First-principles data

indium arsenide InAs (No. 216), cleavage along the (110) plane, cleavage across an interplanar gap of 2.16 Å, exposing In and As atoms on each side by r²SCAN (remark: on a k-mesh that may miss the band edges) → calculated energy gap Eg after rigid separation to a large distance 0.27 eV
InP (F-43m), in shear on (110) along [001], other stresses relaxed by HSE06 on r2SCAN geometries (remark: on a coarse k-mesh that may miss the band edges) → band gap at the r2SCAN maximum stress 0.00 eV
gallium arsenide GaAs (No. 216), cleavage along the (110) plane, cleavage across an interplanar gap of 2.00 Å, exposing Ga and As atoms on each side by r²SCAN (remark: on a k-mesh that may miss the band edges) → calculated band-gap energy at an unrelaxed cleavage opening of 1.05 Å 0.45 eV, calculated band-gap energy at an unrelaxed cleavage opening of 1.4 Å 0.36 eV, calculated band-gap energy at an unrelaxed cleavage opening of 1.9 Å 0.31 eV, calculated band-gap energy at an unrelaxed cleavage opening of 2.6 Å 0.34 eV, calculated band-gap energy at an unrelaxed cleavage opening of 3.6 Å 0.32 eV
Si (No. 227), periodically ordered alloy containing 1 Mg_Si per 16 Si lattice sites, Si15Mg (F-43m), uncharged cell, pure shear stress on (111) along [11-2], other stresses zero by r²SCAN (remark: on a k-mesh that may miss the band edges) → calculated energy gap between the highest occupied and lowest unoccupied states at 0% shear strain (vanishing if the guest species supplies carriers) 0.00 eV, calculated energy gap between the highest occupied and lowest unoccupied states at 1.4% shear strain (vanishing if the guest species supplies carriers) 0.00 eV, calculated energy gap between the highest occupied and lowest unoccupied states at 3.5% shear strain (vanishing if the guest species supplies carriers) 0.00 eV, calculated energy gap between the highest occupied and lowest unoccupied states at 7% shear strain (vanishing if the guest species supplies carriers) 0.00 eV, calculated energy gap between the highest occupied and lowest unoccupied states at 10.5% shear strain (vanishing if the guest species supplies carriers) 0.00 eV, calculated energy gap between the highest occupied and lowest unoccupied states at 14% shear strain (vanishing if the guest species supplies carriers) 0.00 eV
free-standing monolayer MoS2 (2H) under 4% biaxial tension by HSE → calculated Eg 1.29 eV
C (Fd-3m), in shear on (111) along [11-2], other stresses relaxed by HSE06 on r2SCAN geometries (remark: on a coarse k-mesh that may miss the band edges) → band gap at the r2SCAN maximum stress 0.00 eV
rock-salt MgO Σ3 (22-1)/(001)[1-10] asymmetric tilt grain boundary by r²SCAN (remark: from thin grains and few k-points, so it can be tenths of an eV off; the two grains' band edges are offset, which narrows the gap) → calculated Eg 3.69 eV
niobium arsenide NbAs (No. 109), suspended (112)-oriented film, 0.45 nm in thickness,, 4 atomic planes, top and bottom surfaces differ, upper one terminated by Nb by RPBE on rescaled r2SCAN geometries → calculated Eg 0.09 eV; vs experiment: undoped NbAs (I41md): band gap 0 eV (metallic, no gap)
AlN (P63mc), ordered alloy with Sc on 1 of 2 Al sites, wurtzite structure, neutral AlScN2 cell of symmetry P3m1, Sc fills whole (0001) planes, in tension along [0001], other stresses relaxed by r²SCAN (remark: on a k-mesh that may miss the band edges) → calculated band gap at 12.5% tensile strain (highest occupied to lowest unoccupied level, zero if the solute adds carriers) 2.86 eV, calculated band gap at 15% tensile strain (highest occupied to lowest unoccupied level, zero if the solute adds carriers) 2.74 eV, calculated band gap at 17.5% tensile strain (highest occupied to lowest unoccupied level, zero if the solute adds carriers) 2.62 eV, calculated band gap at 20% tensile strain (highest occupied to lowest unoccupied level, zero if the solute adds carriers) 2.50 eV, calculated band gap at 22.5% tensile strain (highest occupied to lowest unoccupied level, zero if the solute adds carriers) 2.43 eV
lithium niobium oxide LiNbO3 (No. 161), structure type LiNbO3, shear plane (01-12), shear direction [01-1-1], other σij = 0 by HSE06 on r2SCAN geometries (remark: on a coarse k-mesh that may miss the band edges) → band gap at the r2SCAN maximum stress 4.55 eV
(312) twin boundary in rutile SnO2 by HSE (remark: from thin grains and few k-points, so it can be tenths of an eV off; the two grains' band edges are offset, which narrows the gap; a lower structure may exist; may depend on the cell's size) → calculated Eg 1.89 eV, highest filled level measured from the bulk valence band maximum 0.54 eV, energy of the lowest empty state relative to the bulk conduction-band edge -0.28 eV
free-standing monolayer 1T-PtSe2 by G0W0@r2SCAN → calculated Eg 2.35 eV
(120) twin boundary in the monoclinic phase of ZrO2 by r²SCAN (remark: from thin grains and few k-points, so it can be tenths of an eV off) → calculated Eg 4.16 eV
Ge (Fd-3m), in hydrostatic tension by HSE06 on r2SCAN geometries (remark: on a coarse k-mesh that may miss the band edges) → band gap at the r2SCAN maximum stress 0.00 eV
aluminum oxide Al2O3 (No. 167), cleavage along the (10-10) plane, α-Al2O3 structure type, two oxygen-terminated surfaces, bulk layer spacing 1.15 Å at the cut by r²SCAN (remark: on a k-mesh that may miss the band edges) → calculated band-gap energy at an unrelaxed cleavage opening of 1.05 Å 3.80 eV, calculated band-gap energy at an unrelaxed cleavage opening of 1.4 Å 2.92 eV, calculated band-gap energy at an unrelaxed cleavage opening of 1.9 Å 2.10 eV, calculated band-gap energy at an unrelaxed cleavage opening of 2.6 Å 1.58 eV, calculated band-gap energy at an unrelaxed cleavage opening of 3.6 Å 1.42 eV
Si3N4 (No. 176), beta-Si3N4 structure type, [10-10] compression test, cell otherwise relaxed by HSE06 on r2SCAN geometries (remark: on a coarse k-mesh that may miss the band edges) → band gap at the r2SCAN maximum stress 4.49 eV